Formula  Symmetry  System  Method  Remark  V/N [Å3/atom]  experiment
Zr2S3Se  Imm2  -  GGA-PBEsol  -  23.2  -
γ′-TiNi3  -  -  SevenNet-0 (machine-learned potential)  -  11.7  TiNi3 (P63/mmc): volume 11.67 Å³/atom (diffraction)
InB3N4  P3m1  -  r²SCAN  -  8.0  -
CuGaCr4S8  F-43m  -  MACE-MPA-0 (machine-learned potential)  -  17.8  -
Cu3Mn  Pmmm  -  MACE-MPA-0 (machine-learned potential)  not the ground state  12.6  -
GeBi4Te7  P-3m1  pressure: 2 GPa  GFN1-xTB (tight binding)  -  28.2  -
TaNb2CN2  Imm2  -  GGA-PBEsol  -  10.7  -
ZrPdSe4  P2/m  [001] axis strained uniaxially by +2.4%  rev-vdW-DF2  -  22.8  -
CuScNF  P3m1  -  WC  -  14.5  -
Ba2TiSnO6  P4/mmm  [001] axis strained uniaxially by +3%  GGA-PBE  -  14.0  -
ZnIn2SiO6  R-3  +2% biaxial strain in the (0001) plane  PET-MAD-S 1.6 (machine-learned potential)  -  10.7  -
Ti4ZnGeC2  P-6m2  ε_biax = -1% in the (10-10) plane  PET-MAD-S 1.6 (machine-learned potential)  -  13.2  -
IrPtSi2  P21/m  ε_biax = -1% in the (010) plane  DFT-LDA  -  14.2  -
GaGeSiO6  P2  ε_biax = +1.5% in the (010) plane  DFT-LDA  -  16.2  -
ZrSnSe4  Cmmm  pressure: 1.5 GPa  r²SCAN  -  26.5  -
δ1-MoN  -  -  BLYP  -  10.7  MoN (P63mc): volume 10.01 Å³/atom (diffraction)
rutile NiF2  P42/mnm  ε_biax = -2.4% in the (001) plane  PET-OMat-S (machine-learned potential)  -  11.2  unstrained NiF2 (P42/mnm): volume 11.12 Å³/atom (diffraction)
InGaSTe  Pm  +1.6% biaxial strain in the (001) plane  GGA-PBE  -  31.6  -
TaWC2  P4/mmm  ε_biax = -1.2% in the (001) plane  GGA-PBEsol  -  10.4  -
Ag3BO3  R32  -  PET-OMat-S (machine-learned potential)  -  13.9  volume 13.59 Å³/atom (diffraction)
MgCd3F8  Immm  -  GGA-PBE  -  14.8  -
Ga4PAs3  Pc  ε_biax = +1% in the (010) plane  GGA-PBEsol  -  22.3  -
C7Sn  Cm  -  GGA-PBEsol  -  10.3  -
Li2PtSb  F-43m  -  r²SCAN  -  15.8  -